Calculated properties

Li2TaO3 in Immm
functional: r2SCAN+rVV10
volume per atom: 9 Å^3/atom

LuInO$_{3}$ in R$\bar{3}$
functional: r2SCAN
compression modulus: 170 GPa

GaAl3N4 in Cm
functional: HSE06
theoretical minimum vertical gap between the valence and conduction bands: 4.89 eV
experiment: Al0.75Ga0.25N (alloy, wurtzite, P63mc): band gap 5.25 eV (film, 300 K, deep-UV photoluminescence)

TiMo2C3 in P63/mmc, spin-orbit: if heavy
functional: r2SCAN
line resistivity at 8 nm linewidth and 300 K (square cross-section, r2SCAN with any spin-orbit coupling correction): 48.5 μΩ cm

Cs$_{2}$SnCl$_{4}$ in Fmm2
functional: HSE06
theoretical minimum vertical gap between the valence and conduction bands: 2.51 eV

K$_{3}$NaMg$_{2}$Si$_{2}$O$_{8}$ in Pca2$_{1}$
functional: r2SCAN+rVV10
ΔH$_{f}$: -2.7 eV atom⁻¹

Ag$_{2}$MgSnSe$_{4}$ in Pc, temperature: 300, bands: hse06, carriers: holes, doping: 19
functional: phonons at Γ and the response to a field (r2SCAN)
static dielectric constant ε$_{s}$ (AMSET input): 9.4
polar phonon effective energy ħω_eff: 23 meV

Sc$_{2}$TcRu in Fm$\bar{3}$m
functional: r2SCAN with the coupling to phonons
electronic specific heat coefficient γ calculated with r2SCAN: 18.97 mJ/(mol K²)